DFT results

Crystal, Symmetry, Case, Method, Remark, Result, experimental value
Zr2Si, I4/mcm, -, TM, -, calculated bandgap 0.00 eV, "band gap 0 eV (tetragonal, metallic, no gap)"
Mg2Si3O8 (110), "C2/m, no. 12", 14.2 Å thick film, rSCAN, -, conduction band minimum below the vacuum level 2.63 eV, -
rutile (TiO2), -, -, r2SCAN, -, lattice constant a 4.597 Å; c 2.954 Å, "a = 4.593, c = 2.961 Å (rutile)"
Cs2TeI4, I4/mmm, "neutral Te vacancy, 28-atom cell", r2SCAN, -, largest local magnetic moment (spin contribution) 0.229 μB, -
TlCu3S2, "C2/m, no. 12", -, MS1, doubtful: it includes the strain energy of another functional's geometry, heat of formation -0.15 eV per atom, "formation enthalpy -145.8 kJ/mol (298 K, EMF)"
bridgmanite (MgSiO3), "Pnma, no. 62", -, r2SCAN, -, lattice constant a 4.933 Å; unit cell dimension b 6.899 Å; c 4.774 Å, "a = 4.933, b = 6.902, c = 4.78 Å (298 K, diffraction, on the paper's own axes)"
ScPt2Zn2Ga2, "R-3m, no. 166", "neutral Sc-on-Ga antisite (Sc_Ga), 28-atom host supercell, chemical potentials taken from the elemental phases", PBEsol, -, formation enthalpy -0.82 eV, -
Cr23C6, "Fm-3m, no. 225", "Cr-site Cd (Cd_Cr) (4-fold site), 1 out of 23", HSE06, -, substitution energy E_sub 0.97 eV, -
MgCo3Al2, "P4/mmm, no. 123", -, PET-OMat-S (machine-learned potential), -, bulk modulus B0 139 GPa, -
RbNa2AuO2 (100), "Pnnm, no. 58", 11.2 Å thick film, HISS+SOC, -, conduction band minimum below the vacuum level 1.66 eV, -
NiPt2Ag5, "Cmmm, no. 65", -, EAM (force field), -, volume per atom 15.4 A^3/atom, -
BaSrCaTcO6, I-4, -, PBEsol, -, "DOS near EF (about ±0.4 eV) 0.532 states/eV per atom; E_mix (ref. Ba2CaTcO6 and Sr2CaTcO6, both I4/m) 6.330 meV atom⁻¹", -
RuIr4, I4/m, "(110) surface, 17.1 Å film", HSE06, -, work function φ 5.00 eV, -
Ag3Zn2F8, "C2/m, no. 12", -, PET-MAD-S 1.6 (machine-learned potential), -, lowest ω_opt(Γ) (< 0 if imaginary) -51.00 1/cm, -
Ba3MnSb2O6, "P-3, no. 147", -, HSE06, -, largest local magnetic moment (spin contribution) 4.365 μB, -
Sr2Cu, I4/mmm, "(110) surface, 8.0 Å film", LDA, doubtful: it includes the strain energy of another functional's geometry, specific surface energy 0.52 J/m2, -
Mg2SiGeO6, "C2/m, no. 12", -, PBEsol, -, bulk modulus B0 194 GPa, -
InGa4P3As2, I-4m2, "O substituting for As, 1 in 6", r2SCAN, -, lattice constant a 3.891 Å; c 28.36 Å; average nearest-neighbor distance at the 4-coordinate dopant site 2.226 Å; change in average atomic volume -3.502 %, -
TaFe2Pt, "I-4m2, no. 119", -, HSE06, -, magnetic moment 1.13 μ_B/atom, -
Mn3AuN, "Pm-3m, no. 221", -, HSE06, not the ground state, largest local magnetic moment (spin contribution) 3.665 μB, -
In3Ga3SeTe5, "Cm, no. 8", "neutral Ga-on-In antisite (Ga_In) (site 1 of 3), supercell size: 36 atoms", r2SCAN+D3(BJ)-ATM, -, calculated largest energy gap near the Fermi level 1.103 eV; calculated energy of the lowest unoccupied state relative to the highest occupied state 1.103 eV, -
AsSeCl, "P6_3mc, no. 186", "2D sheet, 3L", r2SCAN+D4, -, cleavage energy Ecl 0.39 J/m2, -
W, -, "substitutional Zr (Zr_W), 1 out of 32", HSE06, -, DOS near EF (about ±0.4 eV) 0.294 states/eV per atom, -
NbCo5 (100), "Cmmm, no. 65", 7.1 Å thick film, MACE-MPA-0 (machine-learned potential), -, specific surface energy 2.43 J/m2, -